Mg2MnTa2O8 (C2/c) by r²SCAN+U -> shear modulus μ 66 GPa, Young's modulus E 172 GPa
Na2LiP3O9·4H2O (P-1) by r²SCAN+rVV10 -> shear modulus μ 17 GPa, Young's modulus E 45 GPa
pyrochlore Sc2Si2O7 (Fd-3m) by r²SCAN -> shear modulus μ 164.7 GPa, Young's modulus E 410 GPa [expt.: Sc2Si2O7 (beta (type C), C2/m): Young's modulus 229 GPa (ceramic, 300 K, nanoindentation)]
Fe (I-43m) by r²SCAN -> shear modulus μ 68 GPa, Young's modulus E 181 GPa [expt.: Fe (Im-3m): shear modulus 82 GPa (polycrystal, electrolytic); Fe (α, Im-3m): Young's modulus 200 GPa]
CoCu8 (P-3m1) by r²SCAN -> shear modulus μ 60 GPa, Young's modulus E 161 GPa
MnBO3 (C2/c) by r²SCAN+U -> shear modulus μ 76 GPa, Young's modulus E 196 GPa
C6H5N3 (P21/m) by r²SCAN -> shear modulus μ 3 GPa, Young's modulus E 7 GPa
Ti2GeC MAX phase (P6_3/mmc) by r²SCAN -> shear modulus μ 114 GPa, Young's modulus E 279 GPa
Ti2Pd2Cu (Cmcm), spin-restricted by r²SCAN -> shear modulus μ 52.3 GPa, Young's modulus E 141 GPa
tetragonal Zn2TiO4 by r²SCAN -> shear modulus μ 66 GPa, Young's modulus E 175 GPa
GaHf3N2 (P63/mmc) by r²SCAN -> shear modulus μ 130 GPa, Young's modulus E 320 GPa
YNi4Ga6 (P-6m2) by r²SCAN -> shear modulus μ 48 GPa, Young's modulus E 128 GPa